Calculated properties

Formula; Space group; System; Theory; Result; observed
SnSiO4; Cmmm; +1.5% biaxial strain in the (010) plane, other dimensions held; DFT (PBE); electron effective mass 0.23 m₀; -
SnWO₅; Pmc2₁, #26; +2% uniaxial deformation along [001], cell otherwise fixed; DFT (PBEsol); "hole effective mass m_h* harmonically averaged over directions 4.622 m₀; total energy per atom referenced to zero strain 0.597 meV/atom; stress along the uniaxial loading direction (positive for tension) 0.632 GPa"; -
antimony selenide; Immm, #71; -; DFT (PBEsol); density of electronic states g(E) within roughly 0.2 eV on either side of the Fermi level 0.589 states/eV per atom; -
In₂GaAl₄P₇; Imm2, #44; ε_biax = -0.5% in the (001) plane; DFT (PBE); "longest In bond length in the first coordination shell 2.560 Å; strain component in the direction normal to (001) 0.486 %"; -
hexagonal zinc selenide; -; +0.5% [0001] uniaxial strain; PET-OMAD-S (machine-learned potential); "total energy per atom referenced to zero strain 0.190 meV/atom; stress along the uniaxial loading direction (positive for tension) 0.530 GPa"; -
Tl₄MnFe₃O₈; C2/m, #12; -; DFT (r2SCAN); magnetic moment 0.1 μ_B/atom; -
ScBN2; P3m1; at 5 GPa; PBE0; computed E_g (direct) 4.009 eV; -
Ga5AlN6; Cm; -2.4% biaxial strain in the (001) plane; DFT (PBEsol); "total energy per atom referenced to zero strain 15.29 meV/atom; average in-plane stress (tensile positive) -9.225 GPa"; -
cuprite (cuprous oxide); -; ε_biax = +3% in the (111) plane; rigid-ion Morse (force field); V/N 13 Å³ per atom; unstrained Cu2O (Pn-3m): volume 12.96 Å³/atom (diffraction)
Fe2Co3Pt; Cmmm; -; EAM (force field); V/N 11 Å³ per atom; -
CuInAsCl; I2₁2₁2₁, #24; -; DFT (PBEsol); ΔH_f -0.2 eV/atom; -
Ru₂PtNi; Pmmm, #47; -; PET-OMat-S (machine-learned potential); ΔH_f 0.1 eV/atom; -
Sn₂SiC; R3m, #160; -; rev-vdW-DF2; "density of electronic states g(E) within roughly 0.2 eV on either side of the Fermi level 0.408 states/eV per atom; avg. Fermi velocity v_F 6.952 10⁵ m/s"; -
GePbCSn; P3m1, #156; ε_biax = -1.5% in the (0001) plane; RPBE; V/N 25 Å³ per atom; -
51R-silicon carbide; -; +1.5% uniaxial deformation along [0001], cell otherwise fixed; DFT (r2SCAN); "mean NN distance 1.890 Å; shortest C–X distance (X in the first shell) 1.889 Å; longest C bond length in the first coordination shell 1.916 Å"; -
TaTiRu₂; P4/mmm, #123; +3% biaxial strain in (100), no Poisson relaxation; DFT (PBEsol); computed energy band gap 0.0 eV; -